Crystal, Space group, Case, Theory, Remark, Result, experiment
NaSrAuHgAs2, #11, -, G0W0 from HSE06 with spin-orbit coupling, -, energy margin of the class assignment at the G0W0 level 0.35 eV, -
CuAl2PN4, #62, -, r²SCAN, -, density ρ 4.17 g cm⁻³; decomposition energy (negative if stable) 34 meV atom⁻¹; E_coh per atom 5.17 eV atom⁻¹, -
Mg3O2(TeO3), P-1, no spin, r2SCAN+U+rVV10, -, formation energy from the elements -2.4 eV atom⁻¹, -
Sc3CrC4, #194, -, r²SCAN, -, shear modulus μ 101 GPa; Young modulus 253 GPa, -
GaGe14Bi(211), #216, -, r²SCAN, -, specific surface energy 0.9 J m-2, -
Cd3P2, R-3, -, QSGW with the vertex, -, fundamental gap from vertex-corrected quasiparticle self-consistent GW 0.41 eV; Eg^dir (QSGW + vertex) 0.41 eV, "Cd3P2 (P42/nmc): band gap = 0.53 eV (300 K); Cd3P2 (tetragonal, P42/nmc): band gap = 0.5 eV (approximate value)"
Zn3MnFe8S16, #114, -, r²SCAN, -, bulk modulus 41 GPa, -
CsSrFe3O6, #29, -, r2SCAN+U, -, maximum on-site magnetic moment 3.69 Bohr magnetons; magnetisation μ0M 0.00 T; magnetic energy difference ΔE = E_other − EFM (lowest-energy other order) -312 meV per magnetic atom, -
TiSiOF6, #14, -, r2SCAN+rVV10, -, formation energy from the elements -3.4 eV atom⁻¹, -
cesium hexafluoroplatinate(IV) (Cs2PtF6), #164, -, r²SCAN, -, volume per atom 19 Å³ per atom, -
Ta2PtSn3, Cmcm, -, r²SCAN, -, magnetic moment 0.0 μ_B/atom, -
AgMo6Te6, C2/m, -, "r2SCAN+DMFT at 600 K with a fixed double counting, paramagnetic", -, gap in the paramagnetic DMFT spectral function 0.0 eV; ratio of the DMFT effective mass to the band mass 1.04; DMFT electronic specific heat coefficient per formula unit 9.0 mJ/(mol K²); largest single-axis instantaneous local moment from dynamical mean-field theory 1.72 Bohr magnetons; largest long-lived local moment along one axis in paramagnetic DMFT 0.10 Bohr magnetons, -
Li26MgBi9, #193, -, r2SCAN+rVV10, the magnetic order is undecided, maximum on-site magnetic moment 0.04 Bohr magnetons; magnetisation μ0M 0.01 T; abs((N_↑ − N_↓)/(N_↑ + N_↓)) at EF 64 %, -
Ba2Sc2Te5, #63, -, r²SCAN, -, theoretical minimum direct energy gap 0.99 eV, -
YSc2Ge, P21/m, -, r²SCAN, -, volume per atom 24 Å³ per atom, -
CaBi2ZrS6, #43, -, r²SCAN, -, volume per atom 27 Å³ per atom, -